Compound & Space group & measured & Method & Remark & Atomic volume [Å^3/atom] \\
\hline
ICl & P2₁/c, monoclinic & volume 35.72 Å³/atom (diffraction) & PET-MAD (a learned potential that was trained on r²SCAN), at its own relaxed structure and not DFT's & - & 36.7 \\
α-SrSiO₃ & C2/c, monoclinic & volume 14.87 Å³/atom (293 K, diffraction) & optB88-vdW & - & 15.0 \\
perovskite TiEuO₃ & Pm-3m, cubic & volume 11.91 Å³/atom (diffraction) & B3LYP & - & 12.1 \\
B₄C & Cm, monoclinic & - & PET-OMat (a learned potential that was trained on PBE), at its own relaxed structure and not DFT's & - & 7.3 \\
spinel CdCr2Se4 & Fd-3m & volume 22.12 Å³/atom (diffraction) & GGA-PBE & - & 22.9 \\
VAlTe₂O₈ & P2₁/c, monoclinic & volume 13.05 Å³/atom (298 K, diffraction) & GGA-PBEsol & - & 12.7 \\
lutetium manganese oxide LuMnO₃ & P6₃cm, hexagonal & volume 11.96 Å³/atom (293 K, diffraction) & BLYP & - & 12.5 \\
Ba2GdInTe5 & Cmc21 & volume 35.32 Å³/atom (153 K, diffraction) & rev-vdW-DF2 & - & 36.2 \\
CrB-type NbB & Cmcm, orthorhombic & volume 11.39 Å³/atom (diffraction) & revTPSS & - & 11.3 \\
cesium indium chloride CsInCl₃ & I4/m, tetragonal & - & optB86b-vdW & - & 31.5 \\
brannerite-type V₂MgO₆ & C2/m, monoclinic & volume 11.28 Å³/atom (diffraction) & B3LYP & it relaxed far from the starting structure & 13.6 \\
A15 Ti3Ir & Pm-3n & volume 15.64 Å³/atom (diffraction) & optB88-vdW & - & 15.6 \\
cubic NaClO₃ & - & volume 14.12 Å³/atom (diffraction) & r²SCAN+D4 & - & 13.8 \\
Cs₃Sb₂Br₉ & P-3m1, trigonal & volume 37.80 Å³/atom (diffraction) & r²SCAN+D3 & - & 37.2 \\
zircon VErO₄ & - & volume 13.17 Å³/atom (diffraction) & RPBE & - & 13.7 \\
GdB6 & Pm-3m & volume 9.93 Å³/atom (diffraction) & revPBE & - & 10.1 \\